Simulation summary

According to MACE-MPA-0 (machine-learned potential), Pb6C5Ge (space group P31m, #157) has a G_VRH of 33.09 GPa, an E_Hill of 85.63 GPa, a single-crystal elastic constant C11 of 111.1 GPa, a single-crystal elastic constant C12 of 50.89 GPa, a single-crystal elastic constant C13 of 39.24 GPa and a single-crystal elastic constant C33 of 143.5 GPa.
At the PET-OMat-S (machine-learned potential) level, Na6LiAgS4 (space group C2/m, #12) shows a G_VRH of 14.28 GPa and an E_Hill of 36.52 GPa.
At the rVV10 level, SnZnS2 (space group Pm) shows a G_VRH of 15.27 GPa and an E_Hill of 38.31 GPa.
According to r2SCAN meta-GGA, orthorhombic InS (space group Pnnm, #58) (initial symmetry Pnnm) (remark: doubtful: it relaxed to a cell whose proportions differ from the given one's by over 8%) has a G_VRH of 19.56 GPa, an E_Hill of 47.34 GPa, a Poisson's ratio (Hill) of 0.210, a longitudinal sound velocity vl (polycrystalline) of 3.295 km s⁻¹ and a vt (polycrystal) of 1.995 km s⁻¹.
As measured, unstrained HgS (cubic, F-43m) has a C11 of 81.3 GPa and a C44 of 26.4 GPa. As measured, unstrained HgS (β, F-43m) has a C12 of 62.2 GPa (300 K). At the DFT-LDA level, HgS (space group F-43m, #216) (using the HgSe cell parameters) shows a G_VRH of 19.61 GPa, an E_Hill of 49.40 GPa, a single-crystal elastic constant C11 of 49.74 GPa, a single-crystal elastic constant C12 of 26.52 GPa, a single-crystal elastic constant C44 of 27.85 GPa and a Poisson's ratio (Hill) of 0.260.
Measurements on Cu (Fm-3m) find a shear modulus of 48.3 GPa (293 K, isotropic aggregate) and a Young's modulus of 125 GPa (annealed). At the PET-OMat-S (machine-learned potential) level, hcp Cu shows a G_VRH of 48.06 GPa, an E_Hill of 129.6 GPa, a single-crystal elastic constant C11 of 212.0 GPa, a single-crystal elastic constant C12 of 123.3 GPa, a single-crystal elastic constant C13 of 92.07 GPa and a single-crystal elastic constant C33 of 245.4 GPa.
According to optB88-vdW, BiSbSe2Te (space group R3m, #160) has a G_VRH of 21.13 GPa, an E_Hill of 52.69 GPa, a single-crystal elastic constant C11 of 78.09 GPa, a single-crystal elastic constant C12 of 21.19 GPa and a single-crystal elastic constant C13 of 22.17 GPa.
According to EAM (force field), CoPd2Ni (space group Cm, #8) has a G_VRH of 51.71 GPa, an E_Hill of 141.1 GPa, a Poisson's ratio (Hill) of 0.364, a longitudinal sound velocity vl (polycrystalline) of 4.817 km s⁻¹, a vt (polycrystal) of 2.225 km s⁻¹ and a θD from elastic constants of 316.3 K.
Measurements on Ag (Fm-3m) find a longitudinal speed of sound of 3.65 km/s (polycrystal, 295 K) and a transverse speed of sound of 1.61 km/s (polycrystal, 295 K). Measurements on Ag (fcc, Fm-3m) find a shear modulus of 29 GPa, a Young's modulus of 75.8 GPa (average) and a Poisson's ratio of 0.37 (298 K). At the EAM (force field) level, 4H-Ag (space group P63/mmc) (started as P63/mmc) shows a G_VRH of 29.79 GPa, an E_Hill of 81.59 GPa, a ΔE vs. FCC of 0.74 meV per atom, a Poisson's ratio (Hill) of 0.369, a longitudinal sound velocity vl (polycrystalline) of 3.712 km s⁻¹ and a vt (polycrystal) of 1.689 km s⁻¹.
Experiment gives Si3N4 (P63/m) a shear modulus of 126 GPa (β, ceramic, isotropic polycrystal), a Young's modulus of 320 GPa (β, ceramic, hot-pressed), a C11 of 438 GPa (β, ceramic, single-crystal constants from X-ray elastic constants via Kröner model, gas-pressure sintered, X-ray diffraction sin²ψ), a C12 of 195 GPa (β, single crystal) and a C13 of 120 GPa (β). According to GGA-PBE, beta-Si3N4 (input structure in space group P63/m) has a G_VRH of 120.6 GPa, an E_Hill of 308.8 GPa, a single-crystal elastic constant C11 of 404.0 GPa, a single-crystal elastic constant C12 of 181.7 GPa and a single-crystal elastic constant C13 of 104.6 GPa.
According to PET-OMAD-S (machine-learned potential), Sc2YN3 (space group C2/m, #12) has a G_VRH of 141.7 GPa, an E_Hill of 339.7 GPa, a Poisson's ratio (Hill) of 0.198, a longitudinal sound velocity vl (polycrystalline) of 8.667 km s⁻¹, a vt (polycrystal) of 5.316 km s⁻¹ and a θD from elastic constants of 759.2 K.
At the optB86b-vdW level, zinc-blende ScN shows a G_VRH of 43.40 GPa, an E_Hill of 118.5 GPa, a single-crystal elastic constant C11 of 175.0 GPa, a single-crystal elastic constant C12 of 131.8 GPa and a single-crystal elastic constant C44 of 68.95 GPa.